Simulation summary

DFT (r2SCAN) gives calcium iodide (Pnnm, no. 58) a static k value of 7.2.
DFT (PBE) gives zircon-type ScPO4 (I41/amd) (+2% biaxial strain in the (001) plane) a static k value of 12.7.
DFT (PBE) gives GaAl7N8 (Pm) a static k value of 9.0.
r²SCAN+D3(BJ)-ATM predicts that rock-salt CaO (Fm-3m) (+1% biaxial strain in the (001) plane) has a static k value of 14.4. When unstrained CaO (NaCl type, Fm-3m) is measured, the static permittivity is 12.
DFT (PBE) gives rock-salt barium monoxide (Fm-3m, no. 225) a static k value of 114.4. When BaO (Fm-3m) is measured, the static permittivity is 34 (dielectric measurement up to radio frequencies).
DFT (PBE) predicts that MgCdZnTe3 (P3m1, no. 156) (remark: doubtful) has a static k value of 10.9.
DFT (PBE) gives In2AlGaO6 (R3) (-3% biaxial strain in the (0001) plane) a static k value of 13.1.
DFT (LDA) predicts that 2H-copper gallium oxide has a static k value of 10.1.
DFT (PBE) predicts that In2AlP2As (P3m1, no. 156) (external pressure of 0.5 GPa) (remark: doubtful) has a static k value of 13.8.
DFT (PBE) gives CaCdZnS3 (P3m1, no. 156) (-1% (0001) biaxial strain) a static k value of 9.3.
DFT (PBEsol) predicts that ordered Ga0.5Al1.5O3 (R3, no. 146) has a static k value of 11.3.
DFT (PBEsol) gives MgGeNP (P3m1) a static k value of 11.3.